Task: estimate the PET-OMat-S (machine-learned potential) result for diyttrium trisulfide (Y2S3) [C2/m].
Answer: enthalpy of formation -2.10 eV atom⁻¹
In the lab, Y2S3 (P21/m) shows a formation enthalpy of -1180 kJ/mol (298 K).

Q: What does PET-OMAD-S+D3(BJ) (machine-learned potential) give for C3Si2Ti [P3m1]?
A: The lowest optical phonon frequency at Γ (imaginary shown as negative) is 63.41 cm-1, the average lattice thermal conductivity at 300 K is 79.36 W/m·K, the κ_L (⊥ c, 300 K) is 107.3 W/m·K, the κ_L along the c axis at 300 K is 23.48 W/m·K and the average κ_L at 300 K (isotopically pure) is 88.05 W/m·K.

Task: estimate the DFT-LDA result for MgSnTi2 [P4/mmm].
Answer: density of electronic states g(E) within roughly 0.2 eV on either side of the Fermi level 0.977 states/eV per atom and mean magnitude of the group velocity on the Fermi surface 3.058 10⁵ m/s

Q: What does GW (G₀W₀@HSE06) give for GeSi [Pmma]?
A: The computed direct band gap is 1.333 eV.

Task: estimate the PET-OMat-S (machine-learned potential) result for AuCuSc10 [I4/mmm].
Answer: enthalpy of formation -0.13 eV atom⁻¹

Task: estimate the GGA-PBEsol result for Mo2PbSn3 [Fmm2].
Answer: density of electronic states g(E) within roughly 0.2 eV on either side of the Fermi level 0.514 states/eV per atom

Task: estimate the r²SCAN result for scheelite calcium wolframate (-2% uniaxial strain along [001]).
Answer: atomic volume 12.8 Å³ per atom
In the lab, unstrained CaWO4 (I41/a) shows a volume of 13.03 Å³/atom (diffraction).

Q: What does HSE give for Os2SnTi [Fm-3m] (remark: without LO-TO splitting)?
A: The highest phonon wavenumber at q = 0 (without LO–TO splitting) is 240 cm-1.

Task: estimate the MS-B86bl result for CuP2Ti [P4/nmm].
Answer: atomic volume 13.5 Å³ per atom

Task: estimate the SevenNet-l3i5 (machine-learned potential) result for Rb2SeF4Br2 [I4/mmm].
Answer: enthalpy of formation -1.87 eV atom⁻¹

Task: estimate the r²SCAN result for Ca4NBiTe [Cmcm].
Answer: CBM effective mass 0.31 m₀

Q: What does HSE12s give for AgCd4LaMg [P4/mmm]?
A: The computed energy band gap is 0.00 eV.

Q: What does r²SCAN+SOC give for AuSi2Ti [P4/mmm] (on the lattice of TiAuAl2)?
A: The density of electronic states g(E) within roughly 0.2 eV on either side of the Fermi level is 0.523 states/eV per atom and the mean magnitude of the group velocity on the Fermi surface is 4.657 10⁵ m/s.

Q: What does PET-OMat-S (machine-learned potential) give for Cu2LaNi3 [P6/mmm]?
A: The lowest optical phonon frequency at Γ (imaginary shown as negative) is 50.37 cm-1.

Task: estimate the PET-OMAD-S (machine-learned potential) result for MgS3Se2Zn4 [R3m].
Answer: bulk elastic modulus 66 GPa

Q: What does DD-RSH-CAM give for Al4As5B [I-4]?
A: The computed energy band gap is 1.99 eV.

Q: What does GGA-PBEsol give for Ag2Al3Ni [P4/mmm]?
A: The ρ_0λ within the basal plane is 12.88 10⁻¹⁶ Ω m², the c-axis resistivity–mean free path product is 17.02 10⁻¹⁶ Ω m², the Voigt-Reuss-Hill Poisson ratio ν_VRH is 0.355, the polycrystalline longitudinal elastic wave velocity v_l is 5.137 km/s, the transverse acoustic velocity v_T in polycrystalline form is 2.437 km/s and the θ_D from the mean sound velocity is 335.0 K.

Task: estimate the GGA-PBEsol result for CaO6Pb2Sr [Pmc21].
Answer: enthalpy of formation -1.81 eV atom⁻¹

Task: estimate the HSEsol result for HgSb2 [P-3m1].
Answer: atomic volume 27.6 Å³ per atom

Task: estimate the r²SCAN+D3(BJ) result for YTiBr2Cl4 [P1].
Answer: Ti–neighbour distance averaged over the 6 closest atoms 2.489 Å

Task: estimate the GGA-PBEsol result for Cr2Mo6Ti3Zr [R3m] (remark: without LO-TO splitting).
Answer: highest phonon wavenumber at q = 0 (without LO–TO splitting) 372 cm-1

Task: estimate the rVV10 result for HfZr4S3Se7 [P3m1] (+3% uniaxial strain along [11-20], other dimensions held).
Answer: lowest optical phonon frequency at Γ (imaginary shown as negative) 12.28 cm-1

Task: estimate the HSE result for O2PbV [R-3m] (+2% uniaxial strain along [11-20], other dimensions held).
Answer: largest single-site spin moment (m_max) 1.681 Bohr magnetons

Task: estimate the r²SCAN+D3(BJ)-ATM+SOC result for AsHg2I2 [P-1] (at 8 GPa).
Answer: computed energy band gap 0.75 eV

Task: estimate the DFT-LDA result for SnS2 [Fd-3m] (+1.8% shear strain between [001] and [110]).
Answer: computed direct band gap 1.032 eV
Measurements on unstrained SnS2 (P-3m1) find a smallest direct gap of 2.88 eV (optical measurement).

Q: What does DFT-LDA give for MoTa8W3 [Immm]?
A: The computed energy band gap is 0.00 eV.

Q: What does r²SCAN give for Ir2MgSn2 [P-3m1]?
A: The lattice parameter a is 4.470 Å, the c lattice constant is 5.433 Å, the ρ is 11.41 g cm⁻³ and the mean nearest-neighbor separation is 2.688 Å.

Task: estimate the HSE result for Cd2SSe [I-42d].
Answer: computed direct band gap 1.773 eV

Task: estimate the r²SCAN result for Cs2F2H4K3Na [C2] (+1% biaxial strain in the (001) plane).
Answer: lowest optical phonon frequency at Γ (imaginary shown as negative) -42.04 cm-1, average ε_∞ 2.469 and mean long-wavelength refractive index 1.571

Q: What does DFT-LDA give for TaIr2Ni [P4/mmm]?
A: The enthalpy of formation is -0.55 eV atom⁻¹.

Task: estimate the PET-OMat-S (machine-learned potential) result for AsGa2In2Sb3 [Pm].
Answer: arithmetic mean of the Voigt and Reuss shear moduli 22.64 GPa, VRH-averaged elastic modulus E 57.57 GPa, Voigt-Reuss-Hill Poisson ratio ν_VRH 0.271, empirical-model Hv 3.418 GPa, polycrystalline longitudinal elastic wave velocity v_l 3.680 km/s and transverse acoustic velocity v_T in polycrystalline form 2.061 km/s

Q: What does r²SCAN give for Mg3NSb [Pm-3m]?
A: The atomic volume is 16.3 Å³ per atom.